DFT results

GFN1-xTB (tight binding) run on TiN (remark: without LO-TO splitting) finished: highest Γ-point phonon frequency = 289 cm-1
DFT (LDA) run on Cd3Se2Te (space group No. 156), +3% (0001) biaxial strain finished: E_strain = 13.32 meV/atom, average in-plane stress (tensile positive) = 2.373 GPa
PET-OMAD-S (machine-learned potential) run on Cd4BeSe2Te3 (space group No. 44) finished: volume per atom = 29.2 A^3/atom
DFT-PBEsol run on Ru4Ir (space group Cm), +1.5% uniaxial strain along [010] finished: a = 9.698 angstrom, length of lattice vector b = 2.740 angstrom, c-axis length = 10.24 angstrom, calculated density = 14.60 g/cm^3, average nearest-neighbor distance ⟨dNN⟩ = 2.624 angstrom, shortest Ir nearest-neighbour distance = 2.622 angstrom
DFT-PBE run on Mn5Ir4Pd11B (space group No. 123) finished: formation energy = -0.12 eV atom⁻¹
DFT-PBE run on HfNbO4 (space group Pmmn), +1.5% biaxial strain in the (001) plane finished: volume per atom = 11.4 A^3/atom
PET-OMAD-S (machine-learned potential) run on In3GaNSb3 (space group Pmm2) (remark: without LO-TO splitting) finished: highest Γ-point phonon frequency = 348 cm-1
MACE-MPA-0 (machine-learned potential) run on Ni2GeSi (space group P21/c) finished: formation energy = -0.41 eV atom⁻¹
DFT-PBE run on TiO2 (space group No. 62), +1% (010) biaxial strain finished: a = 6.040 angstrom, length of lattice vector b = 3.743 angstrom, c-axis length = 9.156 angstrom, calculated density = 2.563 g/cm^3, average nearest-neighbor distance ⟨dNN⟩ = 1.847 angstrom, shortest Ti nearest-neighbour distance = 1.796 angstrom [measured: unstrained TiO2 (tetragonal): density 4.25 g/cm³ (theoretical (fully dense))]
MACE-MPA-0 (machine-learned potential) run on Cd3Mn2Te5 (space group No. 166), uniaxial [11-20] strain of +1.5% (remark: not the ground state) finished: volume per atom = 27.4 A^3/atom
Stillinger-Weber (force field) run on Cd5ZnSSe5 (space group No. 6), uniaxial [010] strain of +1.2% finished: E_strain = 0.993 meV/atom, tension-positive uniaxial stress = 1.001 GPa
DFT-PBEsol run on FeAsCl (space group No. 31), at 2.5 GPa finished: distance from chlorine to the furthest atom in its first coordination sphere = 2.380 angstrom, volumetric strain = -2.456 %
DFT-PBEsol run on HfW2TiO8 (space group No. 10) finished: a = 4.812 angstrom, length of lattice vector b = 2.927 angstrom, c-axis length = 9.627 angstrom, calculated density = 8.844 g/cm^3, average nearest-neighbor distance ⟨dNN⟩ = 1.983 angstrom, ∠(a, c) of the conventional cell = 91.42 degrees
DFT-r2SCAN run on beta-SiC finished: formation energy = -0.36 eV atom⁻¹ [measured: formation enthalpy -65.3 kJ/mol (β, cubic, 298 K)]
DFT-PBEsol run on Zr2RhAuSn2 (space group No. 160) finished: electron effective mass = 0.97 mₑ
WC run on CrTiNbN3 (space group No. 164), P-3m1-type order, 33% pairs of dissimilar atoms (remark: doubtful: it includes the strain energy of another functional's geometry) finished: E − E(P3m1 ordering) = -1.059 meV/atom
DFT-PBE run on K2NiF4-type Sr2ZrO4, at 8 GPa finished: volume per atom = 15.0 A^3/atom
DFT (LDA) run on GaP (space group P63mc), on the lattice of GaAs finished: bulk modulus = 50 GPa [measured: unstrained GaP (zinc blende, F-43m): bulk modulus 87.5 GPa (single crystal, single-crystal XRD in diamond anvil cell)]
rigid-ion Morse (force field) run on hexagonal GeO2 finished: G_Hill = 21.46 GPa, Hill-averaged Young's modulus = 37.60 GPa, c11 = 49.76 GPa, c12 = -10.90 GPa, c13 = -6.00 GPa, c33 = 37.13 GPa [measured: C11 68.1 GPa (single crystal, Brillouin scattering), C12 25.1 GPa (single crystal, Brillouin scattering), C13 32 GPa (single crystal, Brillouin scattering), C33 118.8 GPa (single crystal, Brillouin scattering); GeO2 (amorphous): Young's modulus 43.1 GPa; GeO2 (amorphous, vitreous): shear modulus 18.1 GPa (298 K)]
PET-OMAD-S+D3(BJ) (machine-learned potential) run on Ga2TeSe (space group No. 186) finished: volume per atom = 25.4 A^3/atom
DFT-PBE run on As4Se4BrClI2, nanosheet, uniaxial strain εxx = +0.75%, x ∥ shortest lattice vector finished: hole eff. mass (directional harmonic avg.) = 1.035 mₑ
revPBE run on Ga2AlN3 (space group No. 156), uniaxial [0001] strain of +0.8% finished: calculated minimum direct band gap = 1.902 eV [measured: Ga2AlN3 (alloy, P63mc): band gap 4.09 eV (film, photoluminescence peak)]
DFT-PBEsol run on Nb6WC2N5 (space group P3m1), +0.5% biaxial strain in the (0001) plane finished: average DOS within approximately ±0.4 eV of the Fermi level = 0.296 states/eV per atom, E_strain = 1.205 meV/atom, average in-plane stress (tensile positive) = 3.630 GPa
PBE+D3 run on Ga4SeS3 (space group No. 156), +1.6% (0001) biaxial strain, out-of-plane dimension fixed finished: electron effective mass = 0.17 mₑ